Simulation summary

monoclinic ordered MgScMo₀.₅W₀.₅O₄ in C2/m, #12 by HSE06 hybrid DFT (remark: not the ground state) -> theoretical VBM–CBM gap 1.83 eV
hexagonal NaS₂Tl in P6̄m2, #187 by LDA (VWN) -> theoretical direct gap E_g,dir 1.470 eV
rhombohedral AuBa in R3̄m, #166, on the lattice of BaIr by PET-OMat-S (machine-learned potential) (remark: without LO-TO splitting) -> highest optical phonon frequency at Γ 138 cm-1
orthorhombic C₄TiW₃ in Cmmm, #65 by MACE-MPA-0 (machine-learned potential) -> heat of formation -0.15 eV atom⁻¹
rhombohedral BiBr₆CsNa₂ in R3, #146, +2.4% biaxial strain in the (0001) plane by HSE06 hybrid DFT -> theoretical VBM–CBM gap 4.37 eV
rhombohedral Pb₂SSc₂Te₄ in R3m, #160 by rVV10 -> elastic constant C33 37.30 GPa, elastic constant C44 9.92 GPa, ν (Hill average) 0.309
monoclinic CdCl₆Mg₃Zn₂ in C2/m, #12 by rVV10 -> harmonic average of the effective mass of holes over crystal directions 0.409 m_0
cubic AlBaHfIr in F4̄3m, #216 by HSE03 -> average volume per atom 20.2 Å^3/atom
orthorhombic N₃Ti₄ in Cmmm, #65 by PET-OMAD-S (machine-learned potential) -> average volume per atom 10.5 Å^3/atom
monoclinic BePb₃S₄ in C2/m, #12 by GGA-PBEsol -> density 6.371 g/cm^3, mean NN distance 2.412 Å, cell parameter a 15.06 Å, lattice parameter b 4.194 Å, c 6.410 Å, β (conventional cell) 102.3 °
InAl3As2Sb2 in R3m, +3% biaxial strain in the (0001) plane by r2SCAN+SOC -> average volume per atom 28.7 Å^3/atom
tetragonal Cu₂HgS₄Ti in I4̄2m, #121 by HSE06 hybrid DFT -> theoretical direct gap E_g,dir 1.466 eV
PbMg4TeS2Se2 in Cm by SOGGA (remark: doubtful) -> harmonic average of the effective mass of holes over crystal directions 0.448 m_0
Ti3PtN in Pm-3m by LDA (VWN) -> mean density of states in a window of roughly ±0.2 eV centred on E_F 0.804 states/eV per atom
tetragonal GeMgS₄Zn in I4̄, #82 by mBEEF -> heat of formation -0.87 eV atom⁻¹
trigonal Be₃S₅SeZn₃ in P3m1, #156, +2% biaxial strain in the (0001) plane, other dimensions held by B1WC -> theoretical VBM–CBM gap 3.27 eV
orthorhombic Hf₃N₄Nb in Pmm2, #25 by GGA-PBEsol -> bulk modulus 271 GPa
cubic BiCu₄Sn in F4̄3m, #216 by HISS -> theoretical VBM–CBM gap 0.00 eV
tetragonal Al₂CdSe₄ in I4̄2m, #121 by HSE06 hybrid DFT -> heat of formation -0.94 eV atom⁻¹
orthorhombic Al₅GaSb₆ in C222, #21 by GGA-PBEsol -> bulk modulus 54 GPa
cubic Fr₂I₆KLa in Fm3̄m, #225 by GGA-PBEsol -> theoretical VBM–CBM gap 3.36 eV
orthorhombic ordered Si₀.₅Ge₀.₂₅Sn₀.₂₅ in Fmm2, #42, +1.5% uniaxial strain along [001] by DFT-LDA -> strain-induced change in total energy 1.556 meV atom⁻¹, σ_uniaxial (tensile > 0) 1.341 GPa
orthorhombic AgIn₂Ir in Pmmm, #47 by PET-MAD-S 1.6 (machine-learned potential) (remark: doubtful: it relaxed to a cell whose proportions differ from the given one's by over 8%) -> minimum optical phonon frequency ω_min at the Γ point (imaginary modes negative) 69.32 cm-1
monoclinic ordered Al₁.₅In₀.₅S₃ in Cm, #8, +1% biaxial strain in the (001) plane by HSE06 hybrid DFT -> theoretical direct gap E_g,dir 3.530 eV
rhombohedral CSi₇Sn₈ in R3m, #160 by r2SCAN meta-GGA -> theoretical VBM–CBM gap 0.00 eV
trigonal ordered Ga₀.₅Al₀.₅As₀.₂₅Sb₀.₇₅ in P3m1, #156 by HSE06 hybrid DFT (remark: doubtful: it includes the strain energy of another functional's geometry) -> heat of formation -0.28 eV atom⁻¹
tetragonal AgHfZr₄ in P4/mmm, #123 by HISS+SOC -> theoretical VBM–CBM gap 0.00 eV
KSbTe2 in R-3m by r2SCAN meta-GGA -> m_e* 0.16 m_0
CdZnGeS4 in I-4 by GGA-PBEsol -> average volume per atom 21.6 Å^3/atom
trigonal Al₈LuZr₃ in P3m1, #156 by HSE06 hybrid DFT -> average volume per atom 18.0 Å^3/atom
orthorhombic InTe in Fmm2, #42 by optPBE-vdW -> average volume per atom 38.6 Å^3/atom [measured: InTe (Fm-3m): volume 29.22 Å³/atom (diffraction)]
monoclinic HfS₃ in P2₁/m, #11, +4.5% uniaxial strain along [010] by HSE06+D3 (remark: without LO-TO splitting) -> highest optical phonon frequency at Γ 556 cm-1 [measured: unstrained HfS3 (monoclinic P2_1/m, P21/m): highest zone-centre phonon 524 cm⁻¹ (single crystal, 300 K, Raman)]